When the tetragonal SrRuRhSi2 (1 0 0) surface (space group I-4m2) (d_slab = 4.2 Å) is calculated with LDA, the density of states within about 0.2 eV of the Fermi level is 0.708 states/eV per atom. We ran rev-vdW-DF2 on a substitutional phosphorus impurity at the sulfur site (site 2 of 6) in trigonal ordered HfS1.2Te0.8 (space group P3m1) (sublattice concentration 1/18) (remark: doubtful: the average over energy may be far from the value at the Fermi level itself, and can even change the other way) and found that its density of states within about 0.4 eV of the Fermi level is 0.274 states/eV per atom. When hexagonal YCu4Ga6 (space group P-6m2) is calculated with vdW-DF-cx (remark: doubtful: it includes the strain energy of another functional's geometry), the energy of formation is -0.2 eV/atom. We ran r²SCAN on neutral indium on the bismuth site in cubic Ag4InBi (space group F-43m) (24-atom supercell) and found that its theoretical gap between filled and empty levels is 0.000 eV. When the tetragonal SrIrGe3 (1 0 0) surface (space group I4mm) (d_slab = 8.9 Å) is calculated with HSE, the density of states within about 0.2 eV of the Fermi level is 0.375 states/eV per atom. We ran r²SCAN on a substitutional sulfur impurity at the tellurium site (site 1 of 4) in rhombohedral Cd7Se3Te4 (space group R3m) (sublattice concentration 1/12) and found that its substitution energy is -0.5 eV. When Cs2SnF6 (space group P-3m1) is calculated with GGA-PBEsol, the volume is 19 Å³/atom. We ran r2SCAN+D3(BJ) on the hexagonal CaYPd4Al2 (11-20) surface (space group P-6m2) (d_slab = 8.6 Å) and found that its density of states within about 0.2 eV of the Fermi level is 0.492 states/eV per atom. We ran GGA-PBEsol on a substitutional hafnium impurity at the zirconium site in tetragonal Zr2RhPt3Si4 (space group P-4m2) (sublattice concentration 1/8) and found that its density of states within about 0.4 eV of the Fermi level is 0.267 states/eV per atom. When a two-dimensional structure of trigonal Sn3S5Se (space group P31m) (2L) is calculated with rVV10 (remark: doubtful), the hole mass (harmonic mean over directions) is 2.244 m_e. We ran r²SCAN on the monoclinic ordered Zr0.5Ti0.5O2 (0 0 1) surface (space group C2/m) (d_slab = 21.7 Å) and found that its theoretical band gap is 3.0 eV. When bulk Zr0.5Ti0.5O2 (alloy, Pbcn) is measured, the band gap is 3.65 eV (diffuse reflectance at room temperature). When tetragonal Y5Te (space group P4/mmm) is calculated with LDA, the density of states within about 0.2 eV of the Fermi level is 1.496 states/eV per atom. When monoclinic Na2ZnPH (space group P21/m) is calculated with GGA-PBEsol (remark: doubtful), the hole mass (harmonic mean over directions) is 0.440 m_e. When RbSrCl2Br (space group P4/mbm) is calculated with GGA-PBEsol, the energy of formation is -2.3 eV/atom. We ran HSE on a neutral nitrogen interstitial defect in tetragonal Ca2Au3InAl4 (space group P-4m2) (30-atom supercell) and found that its density of states within about 0.4 eV of the Fermi level is 0.341 states/eV per atom. We ran optPBE-vdW on trigonal NbS (space group P3m1) and found that its density of states within about 0.4 eV of the Fermi level is 0.579 states/eV per atom.